| formula | symmetry | system | theory | remark | cell volume per atom [Å³ per atom] | observed |
|---|---|---|---|---|---|---|
| HgTl2ClF | I-4m2 | - | r2SCAN | - | 30.5 | - |
| HfZrTiTe6 | P3m1 | - | vdW-DF3-opt2 | - | 28.7 | - |
| Mg2CdZn2O5 | R3m | - | MACE-MPA-0 (machine-learned potential) | - | 13.2 | - |
| AgCd2InS4 | I-42m | at 6 GPa | r2SCAN | - | 23.0 | - |
| LaNiPdAs2 | I-4m2 | (110) plane strained biaxially by +1.5% | HISS | - | 18.3 | - |
| GaAlB2Sb4 | Amm2 | - | vdW-DF2 | - | 25.8 | - |
| spinel CdGa2O4 | Fd-3m | - | HSE06 | - | 11.4 | - |
| Na2MgSnSe4 | I-4 | at 1 GPa | r2SCAN+rVV10 | doubtful: it relaxed to a cell whose proportions differ from the given one's by over 8% | 27.0 | - |
| RuPt3Cu2Al6 | I4mm | - | r2SCAN | - | 13.7 | - |
| Ti4GaSiN2 | P-6m2 | - | PET-OMat-S (machine-learned potential) | - | 12.8 | - |
| ZnIn3PTeSe3 | P1 | - | PET-MAD-S 1.6 (machine-learned potential) | - | 28.4 | - |
| PtIn2 | Fm-3m | (111) plane strained biaxially by -1.2% | r2SCAN-L | - | 22.1 | unstrained PtIn2 (Fm-3m): volume 21.37 Å³/atom (diffraction) |